KV2Br6 (P-31m), FM state | GGA-PBEsol | electronic DOS in a window of about ±0.4 eV centered on the Fermi energy: 0.687 states/eV per atom | near-EF spin polarization: 100 % | max. atomic spin moment ms: 2.179 Bohr magnetons
ZnIrF6 (R-3) | vdW-DF-C09 | electronic DOS in a window of about ±0.2 eV centered on the Fermi energy: 0.846 states/eV per atom | near-EF spin polarization: -94.93 % | max. atomic spin moment ms: 0.646 Bohr magnetons
BaIr2BAs (I4mm) | DFT-LDA | average volume per atom: 18.5 Å3/atom
inverse Heusler Fe2CoGe, uniaxial [001] strain of +2% | GGA-PBEsol | net magnetization: 1.26 μB per atom; vs observed: unstrained Fe2CoGe (F-43m): saturation moment per atom 1.35 μB (polycrystal, 5 K, SQUID magnetometry at 5 T)